Calculated properties

With OFR2, we obtain for WV$_{4}$Zr (F-43m) (at 3 GPa) a near-Fermi-level density of states (DOS, window half-width ≈ 0.2 eV) of 1.436 states/eV per atom.
With vdW-DF-C09, we obtain for HfAuAg (I4mm) a near-Fermi-level density of states (DOS, window half-width ≈ 0.2 eV) of 0.547 states/eV per atom and an average v$_{F}$ of 2.453 10⁵ m/s.
Calculations on Ta2Al3Si (Fmmm) with LDA yield a near-Fermi-level density of states (DOS, window half-width ≈ 0.2 eV) of 0.329 states/eV per atom.
With r2SCAN+D3(BJ), we obtain for SrAgSi3 (I4mm) a near-Fermi-level density of states (DOS, window half-width ≈ 0.2 eV) of 0.215 states/eV per atom.
With HSEsol, we obtain for AlTi$_{2}$NbB (P4/mmm) (cell parameters taken from HfTi$_{2}$AlB) a near-Fermi-level density of states (DOS, window half-width ≈ 0.2 eV) of 0.466 states/eV per atom.
With r2SCAN, we obtain for half-Heusler BiPtEr ((001) biaxial strain, ε = -1%) (remark: doubtful: the differences between the cells may be largely numerical noise or rounding) a near-Fermi-level density of states (DOS, window half-width ≈ 0.2 eV) of 2.251 states/eV per atom, an average v$_{F}$ of 0.358 10⁵ m/s and an electron spin polarization in an energy window around E$_{F}$ of -96.43 %.
Calculations on CuCoHf$_{2}$ (Fm-3m) with PBEsol yield a near-Fermi-level density of states (DOS, window half-width ≈ 0.2 eV) of 0.827 states/eV per atom and an average v$_{F}$ of 3.259 10⁵ m/s.
Calculations on Heusler NbCo2Al (Fm-3m) (+4.5% shear strain between [001] and [110]) with TM yield a near-Fermi-level density of states (DOS, window half-width ≈ 0.2 eV) of 0.248 states/eV per atom, an average v$_{F}$ of 3.880 10⁵ m/s, an electron spin polarization in an energy window around E$_{F}$ of 99.47 %, a largest local magnetic moment (spin contribution) of 1.061 Bohr magnetons, a total energy per atom referenced to zero strain of 11.15 meV atom⁻¹ and a shear stress σ$_{s}$ of 6.147 GPa. Experimentally, unstrained NbCo2Al (Fm-3m) has an ordered moment of 0.67 μB (for Co).
Calculations on InTi$_{2}$N (R-3m) with r2SCAN yield a near-Fermi-level density of states (DOS, window half-width ≈ 0.2 eV) of 0.598 states/eV per atom, an average v$_{F}$ of 2.625 10⁵ m/s, a free-carrier plasma energy averaged over all directions of 3.362 eV, a Drude ħω_p (c-axis component) of 3.593 eV and a c-axis resistivity scaling figure of merit (ρ$_{0λ}$) of 13.58 10⁻¹⁶ Ω m².
Calculations on Sn$_{2}$PbHgTe$_{4}$ (P2/m) with r2SCAN (remark: doubtful) yield a near-Fermi-level density of states (DOS, window half-width ≈ 0.2 eV) of 0.304 states/eV per atom.
With PBEsol, we obtain for GaSr$_{2}$Ge (Amm2) a near-Fermi-level density of states (DOS, window half-width ≈ 0.2 eV) of 0.421 states/eV per atom, an average v$_{F}$ of 3.234 10⁵ m/s, a polycrystalline shear modulus in the Voigt-Reuss-Hill approximation of 27.20 GPa, a Young's modulus (Voigt–Reuss–Hill average) of 65.77 GPa, a free-carrier plasma energy averaged over all directions of 2.094 eV and a ⟨ρλ⟩ (orientational average) of 41.13 10⁻¹⁶ Ω m².
Calculations on SrCoSi6 (P4/mmm) with PBEsol yield a near-Fermi-level density of states (DOS, window half-width ≈ 0.2 eV) of 0.282 states/eV per atom, a polycrystalline shear modulus in the Voigt-Reuss-Hill approximation of 48.67 GPa, a Young's modulus (Voigt–Reuss–Hill average) of 126.2 GPa, a single-crystal elastic constant C11 of 155.2 GPa, a single-crystal elastic constant C12 of 71.78 GPa and a single-crystal elastic constant C13 of 79.78 GPa.
With LDA, we obtain for NiIn2 (Fm-3m) (on the lattice of AuIn2) a near-Fermi-level density of states (DOS, window half-width ≈ 0.2 eV) of 0.536 states/eV per atom, an average v$_{F}$ of 8.293 10⁵ m/s and a largest local magnetic moment (spin contribution) of 0.000 Bohr magnetons.
Calculations on AlAg$_{3}$ (Imm2) with r2SCAN yield a near-Fermi-level density of states (DOS, window half-width ≈ 0.2 eV) of 0.259 states/eV per atom and an average v$_{F}$ of 10.73 10⁵ m/s.
Calculations on Pt$_{4}$MoW (P4/mmm) ([001] axis strained uniaxially by +0.8%) with PBEsol+SOC yield a near-Fermi-level density of states (DOS, window half-width ≈ 0.2 eV) of 0.675 states/eV per atom.
Calculations on Hf2AlB6 (P6/mmm) with PBEsol yield a near-Fermi-level density of states (DOS, window half-width ≈ 0.2 eV) of 0.141 states/eV per atom, a polycrystalline shear modulus in the Voigt-Reuss-Hill approximation of 193.8 GPa, a Young's modulus (Voigt–Reuss–Hill average) of 458.4 GPa, a single-crystal elastic constant C11 of 550.3 GPa, a single-crystal elastic constant C12 of 106.8 GPa and a single-crystal elastic constant C13 of 122.1 GPa.
Calculations on NbTiMo2 (F-43m) with mBEEF yield a near-Fermi-level density of states (DOS, window half-width ≈ 0.2 eV) of 1.033 states/eV per atom and an average v$_{F}$ of 5.330 10⁵ m/s.
With HSEsol, we obtain for CaYAg2Ge2 (P-3m1) a near-Fermi-level density of states (DOS, window half-width ≈ 0.2 eV) of 0.390 states/eV per atom, a polycrystalline shear modulus in the Voigt-Reuss-Hill approximation of 43.25 GPa, a Young's modulus (Voigt–Reuss–Hill average) of 106.9 GPa, a single-crystal elastic constant C11 of 162.2 GPa, a single-crystal elastic constant C12 of 49.09 GPa and a single-crystal elastic constant C13 of 37.90 GPa.
With HSE06, we obtain for Zn$_{2}$MnBa$_{2}$As$_{2}$O$_{2}$ (I4/mmm) a near-Fermi-level density of states (DOS, window half-width ≈ 0.2 eV) of 0.032 states/eV per atom, an electron spin polarization in an energy window around E$_{F}$ of 53.11 % and a largest local magnetic moment (spin contribution) of 4.309 Bohr magnetons.
Calculations on Al$_{4}$Ti$_{2}$Y (I4/mmm) with PBEsol yield a near-Fermi-level density of states (DOS, window half-width ≈ 0.2 eV) of 1.029 states/eV per atom, a polycrystalline shear modulus in the Voigt-Reuss-Hill approximation of 64.68 GPa, a Young's modulus (Voigt–Reuss–Hill average) of 159.7 GPa, a single-crystal elastic constant C11 of 171.6 GPa, a single-crystal elastic constant C12 of 79.92 GPa and a single-crystal elastic constant C13 of 63.30 GPa.
Calculations on BaCaZn2Sn2 (P-3m1) with PBEsol yield a near-Fermi-level density of states (DOS, window half-width ≈ 0.2 eV) of 0.215 states/eV per atom, a polycrystalline shear modulus in the Voigt-Reuss-Hill approximation of 30.33 GPa, a Young's modulus (Voigt–Reuss–Hill average) of 73.69 GPa, a single-crystal elastic constant C11 of 106.2 GPa, a single-crystal elastic constant C12 of 23.17 GPa and a single-crystal elastic constant C13 of 29.01 GPa.
Calculations on RhNb$_{2}$Si$_{2}$ (P4/mbm) with r2SCAN+D3(BJ)-ATM yield a near-Fermi-level density of states (DOS, window half-width ≈ 0.2 eV) of 0.580 states/eV per atom.
Calculations on PbCu$_{2}$Te$_{3}$ (Imm2) with HSE06 yield a near-Fermi-level density of states (DOS, window half-width ≈ 0.2 eV) of 0.107 states/eV per atom.
With GAM, we obtain for VPt3 (Pm-3m) a near-Fermi-level density of states (DOS, window half-width ≈ 0.2 eV) of 1.230 states/eV per atom, an average v$_{F}$ of 2.191 10⁵ m/s, an electron spin polarization in an energy window around E$_{F}$ of 75.01 % and a largest local magnetic moment (spin contribution) of 1.586 Bohr magnetons. In the lab, VPt3 (phase not stated) shows an ordered moment of 1 μB (for V, 1.7 K, atomically ordered).
With PBEsol, we obtain for Ga$_{4}$YSr (I-4m2) a near-Fermi-level density of states (DOS, window half-width ≈ 0.2 eV) of 0.592 states/eV per atom, a polycrystalline shear modulus in the Voigt-Reuss-Hill approximation of 39.83 GPa, a Young's modulus (Voigt–Reuss–Hill average) of 99.09 GPa, a single-crystal elastic constant C11 of 94.51 GPa, a single-crystal elastic constant C12 of 54.82 GPa and a single-crystal elastic constant C13 of 34.15 GPa.
With PBEsol, we obtain for NbO (Pm-3m) (at 10 GPa) a near-Fermi-level density of states (DOS, window half-width ≈ 0.2 eV) of 0.365 states/eV per atom, a free-carrier plasma energy averaged over all directions of 5.788 eV and a ⟨ρλ⟩ (orientational average) of 9.713 10⁻¹⁶ Ω m².
With PBEsol, we obtain for GaPtTi$_{6}$ (Pm-3) a near-Fermi-level density of states (DOS, window half-width ≈ 0.2 eV) of 1.292 states/eV per atom, a polycrystalline shear modulus in the Voigt-Reuss-Hill approximation of 60.93 GPa, a Young's modulus (Voigt–Reuss–Hill average) of 160.4 GPa, a single-crystal elastic constant C11 of 243.8 GPa, a single-crystal elastic constant C12 of 96.87 GPa and a single-crystal elastic constant C44 of 53.77 GPa.
Calculations on Ni$_{2}$Pt$_{2}$GeSi (P4mm) with rev-vdW-DF2 yield a near-Fermi-level density of states (DOS, window half-width ≈ 0.2 eV) of 0.142 states/eV per atom.
Calculations on Pb$_{2}$GeSn (P3m1) ((0001) biaxial strain, ε = -2.4%) with r2SCAN-L yield a near-Fermi-level density of states (DOS, window half-width ≈ 0.2 eV) of 0.170 states/eV per atom.
Calculations on Pd$_{3}$Pt$_{4}$Si (I4/mmm) (shear strain of +2.25% between the [110] and [001] directions) with TASK yield a near-Fermi-level density of states (DOS, window half-width ≈ 0.2 eV) of 0.919 states/eV per atom.
Calculations on V3Pd2 (I4/mmm) with vdW-DF3-opt1 yield a near-Fermi-level density of states (DOS, window half-width ≈ 0.2 eV) of 0.880 states/eV per atom.
Calculations on AlAgZr$_{2}$ (P4/mmm) ([110] axis strained uniaxially by +1.5%) with PBEsol (remark: doubtful: the average over energy may be far from the value at the Fermi level itself, and can even change the other way) yield a near-Fermi-level density of states (DOS, window half-width ≈ 0.2 eV) of 0.790 states/eV per atom.